Simulation summary

crystal & symmetry & system & theory & atomic volume [Å³/atom] & experiment \\
\hline
V$_2$Ru$_5$Ir intermetallic & Amm2 & - & PET-MAD-S 1.6 (machine-learned potential) & 13.5 & - \\
CdZnTe2 & P-4m2 & - & MACE-MPA-0 (machine-learned potential) & 33.1 & - \\
scandium bismuth sulfide (ScBiS$_2$) & C2/c & -0.8% strain applied along the [010] axis & r²SCAN & 24.7 & - \\
Heusler TiPd$_2$Sn & - & - & r²SCAN & 16.5 & - \\
ordered In$_{0.25}$Al$_{0.75}$P$_{0.5}$Sb$_{0.25}$As$_{0.25}$ & Amm2 & - & r²SCAN & 24.4 & - \\
ordered AsSeBr$_{0.75}$Cl$_{0.25}$ & Cm & - & r2SCAN+D3(BJ) & 25.4 & - \\
GaNbO4 & Cmcm & - & MACE-MPA-0 (machine-learned potential) & 13.4 & GaNbO4 (C2): volume 12.59 Å³/atom (diffraction) \\
Au$_2$InSn$_3$ intermetallic & P$\bar{4}$m2 & - & GGA-PBEsol & 24.4 & - \\
RbCdCl2Br & P4/mmm & - & AM05 & 30.1 & - \\
ZrWS$_2$Te$_2$ & P3m1 & external pressure of 4 GPa & rVV10 & 22.7 & - \\
Nb$_5$Ru intermetallic & P4/mmm & +1.6% strain applied along the [100] axis & mBEEF & 16.9 & - \\
TiCoIrAl intermetallic & Pmmm & - & GGA-PBEsol & 13.2 & - \\